With r²SCAN, we obtain for monoclinic V<sub>2</sub>Ti<sub>2</sub>Tl<sub>2</sub>O<sub>11</sub> [C2/m] a maximum atom-resolved spin moment of 0.850 μB.

Calculations on orthorhombic V<sub>2</sub>Cd<sub>3</sub>O<sub>7</sub> [Cmc2<sub>1</sub>] with PBE+U yield a maximum atom-resolved spin moment of 1.030 μB.

With GGA-PBE, we obtain for La3Cr3Bi4 [I-4] a maximum atom-resolved spin moment of 3.790 μB.

With r²SCAN, we obtain for orthorhombic Nb<sub>2</sub>FeCsO<sub>7</sub> [Pmc2<sub>1</sub>] a maximum atom-resolved spin moment of 4.050 μB.

With GGA-PBE, we obtain for orthorhombic FeZrSi [Pnma] a maximum atom-resolved spin moment of 0.000 μB.

With PBE+U, we obtain for Gd4Mn2P5 [P-3m1] a maximum atom-resolved spin moment of 6.900 μB.

In experiments on FeBiO3 (R3c), the ordered moment is 3.9 μB (for Fe, give or take 0.2, including the spin that spreads onto neighbouring oxygen, at 5 K, by inelastic neutron scattering, on a single crystal). With optB86b-vdW, we obtain for rhombohedral FeBiO<sub>3</sub> a maximum atom-resolved spin moment of 3.667 μB.

With r²SCAN, we obtain for Cs3MnF7 [P4/mbm] a maximum atom-resolved spin moment of 2.820 μB.

Calculations on Li5VSi2O8 [C2] with r²SCAN yield a maximum atom-resolved spin moment of 1.830 μB.

Calculations on a sheet of GdYBr6 (-0.5% biaxial strain in its plane) with GGA-PBE yield a maximum atom-resolved spin moment of 6.767 μB, an E<sub>strained</sub> − E<sub>unstrained</sub> of 0.244 meV atom⁻¹ and a mean in-plane 2D stress (positive = tensile) of -0.103 N/m.

With GGA-PBE, we obtain for monoclinic Mn<sub>2</sub>SO<sub>4</sub> [P2/c] (cell parameters taken from Zn<sub>2</sub>SO<sub>4</sub>) a maximum atom-resolved spin moment of 3.932 μB.

With PBE+U, we obtain for trigonal FeCuSrF<sub>6</sub> [P-31c] a maximum atom-resolved spin moment of 4.010 μB.

Calculations on NaFeGaF6 [P321] with PBE+U yield a maximum atom-resolved spin moment of 3.800 μB.

With PBE+U, we obtain for rhombohedral CoScCa<sub>3</sub>O<sub>6</sub> [R-3c] a maximum atom-resolved spin moment of 0.000 μB.

With GGA-PBE, we obtain for orthorhombic MnCs<sub>2</sub>S<sub>2</sub> [Ibam] (ε_[001] = -2%, uniaxial) a maximum atom-resolved spin moment of 4.069 μB, an E<sub>strained</sub> − E<sub>unstrained</sub> of 1.718 meV atom⁻¹ and a uniaxial stress (tension positive) of -0.816 GPa.

With PBE+D2, we obtain for monoclinic VCl<sub>2</sub> [C2/m] (applied [010]–[001] shear of +4.5%) a maximum atom-resolved spin moment of 2.317 μB.

With PBE+U, we obtain for monoclinic Na<sub>3</sub>SbFe<sub>2</sub>O<sub>6</sub> [C2/m] a maximum atom-resolved spin moment of 3.730 μB.

Calculations on orthorhombic VNa<sub>3</sub>O<sub>4</sub> [Pmn2<sub>1</sub>] with PBE+U yield a maximum atom-resolved spin moment of 0.000 μB.

With r²SCAN, we obtain for monoclinic Fe<sub>2</sub>LuO<sub>4</sub> [C2/m] (under biaxial strain of +2% in the (001) plane) a maximum atom-resolved spin moment of 3.798 μB.

Calculations on a sheet of VS2 (on the lattice of MoS2) with LDA (remark: doubtful: the smearing may have much effect on the result) yield a maximum atom-resolved spin moment of 0.000 μB.

Calculations on rhombohedral FeScLa<sub>2</sub>O<sub>6</sub> [R-3] (P = 20 GPa) with GGA-PBE yield a maximum atom-resolved spin moment of 0.876 μB.

With GGA-PBE, we obtain for rhombohedral Co<sub>8</sub>VY<sub>3</sub> [R3m] a maximum atom-resolved spin moment of 1.330 μB.

Calculations on tetragonal PdIrFe<sub>2</sub> [P4/mmm] (under biaxial strain of -0.8% in the (001) plane) with revPBE yield a maximum atom-resolved spin moment of 2.906 μB.

With GGA-PBE, we obtain for tetragonal VGdO<sub>4</sub> [I4<sub>1</sub>/amd] ((001) plane strained biaxially by +2%, remaining dimensions unchanged) a maximum atom-resolved spin moment of 6.781 μB, an E<sub>strained</sub> − E<sub>unstrained</sub> of 7.381 meV atom⁻¹ and a half-trace of the in-plane stress tensor (compression negative) of 4.315 GPa.